HSE03 predicts that VZrS4 (space group P-6m2) has a largest single-site spin moment (m_max) of 1.176 Bohr magnetons. HSE03 gives CrPdO2 (space group C2/m) (+3% axial strain in the [010] direction) a largest single-site spin moment (m_max) of 2.345 Bohr magnetons. Measurements on unstrained CrPdO2 (delafossite, R-3m) find an ordered moment of 2.2 μB (single crystal, for Cr, 2 K, single-crystal neutron diffraction). HSE06 gives double perovskite WCoBa2O6 a largest single-site spin moment (m_max) of 2.725 Bohr magnetons. Experimentally, it has an ordered moment of 2 μB (cubic double perovskite, rock-salt ordered, powder, for Co, 2 K, neutron diffraction). PW91 gives NaFeF3 (space group Cmcm) (spins ferromagnetic) a largest single-site spin moment (m_max) of 3.680 Bohr magnetons. When NaFeF3 (Pnma) is measured, the ordered moment is 4.242 μB (for Fe, powder neutron diffraction). r2SCAN gives calcite-type VBO3 (space group R-3c) a largest single-site spin moment (m_max) of 1.910 Bohr magnetons. PBE+U gives VAgLi2F6 (space group P2_1/c) a largest single-site spin moment (m_max) of 1.900 Bohr magnetons. r2SCAN gives MnFeW2O8 (space group C2/m) a largest single-site spin moment (m_max) of 4.530 Bohr magnetons. PBE+U gives Fe3Rb4CsO6 (space group I-42d) a largest single-site spin moment (m_max) of 4.120 Bohr magnetons. r2SCAN gives galaxite (Al2MnO4) a largest single-site spin moment (m_max) of 4.352 Bohr magnetons. When Al2MnO4 (Fd-3m) is measured, the ordered moment is 3.3 μB (spinel, for Mn, neutron diffraction). rSCAN predicts that VAlCr2Se6 (space group R3) (constrained to the Cr2AlNbSe6 lattice) has a largest single-site spin moment (m_max) of 3.143 Bohr magnetons. PBEsol predicts that Ni3MnO4 (space group P2/m) (+2% biaxial strain in (001), no Poisson relaxation) (remark: doubtful: differences from other cells or methods may come from unequal k-meshes, smearings or other settings) has a largest single-site spin moment (m_max) of 3.729 Bohr magnetons. PBE+U gives MnNiCuO4 (space group Cmcm) a largest single-site spin moment (m_max) of 3.150 Bohr magnetons.